Computed values

Formula; Symmetry; Case; Functional; Remark; Result; observed
V₃BaO₈; P2₁/m; F atom occupying an O lattice site (site 3 of 6), 1 out of 32; HSE06 hybrid DFT; doubtful; calculated largest energy gap near the Fermi level 2.449 eV; -
SnSiO₃; R-3; neutral O self-interstitial, periodic cell with 30 atoms; r2SCAN meta-GGA; -; "calculated largest energy gap near the Fermi level 2.752 eV; calculated energy separation between the highest filled and lowest empty states 2.752 eV"; -
tetragonal TiSrO₃; -; -; TPSSh; -; "calculated largest energy gap near the Fermi level 2.812 eV; calculated energy separation between the highest filled and lowest empty states 2.812 eV"; band gap 3.2 eV (single crystal, 4.2 K, spectroscopic ellipsometry)
SnInCuS₄ thiospinel; Imma; Te atom occupying a S lattice site (next to 1 Cu, 2 In and 1 Sn), 1 out of 16; MS-PBEl; -; "calculated largest energy gap near the Fermi level 0.349 eV; calculated energy separation between the highest filled and lowest empty states 0.349 eV"; undoped SnInCuS4 (alloy, Fd-3m): band gap 1.58 eV (80 K, photoluminescence)
Cd₃Mg₃S₂Se₄; Cm; Br atom occupying a Se lattice site (site 2 of 4), 1 out of 12; HSE06 hybrid DFT; -; "calculated largest energy gap near the Fermi level 2.503 eV; calculated energy separation between the highest filled and lowest empty states 0.000 eV"; -
InCdCsP₂; C2/m; -; HSE06 hybrid DFT; -; "calculated largest energy gap near the Fermi level 1.228 eV; calculated energy separation between the highest filled and lowest empty states 1.228 eV"; -
Al₂YInN₄; P3m1; neutral Y on the In site, (0001) biaxial strain ε = +3% (indexed on the ordered crystal's axes), 32 atoms per cell; GW (G0W0@PBEsol); -; "calculated largest energy gap near the Fermi level 2.444 eV; calculated energy separation between the highest filled and lowest empty states 2.444 eV"; -
tetragonal TiPbO₃; -; Hf atom occupying a Pb lattice site, 1 out of 8; RS-DDH; -; calculated largest energy gap near the Fermi level 3.084 eV; -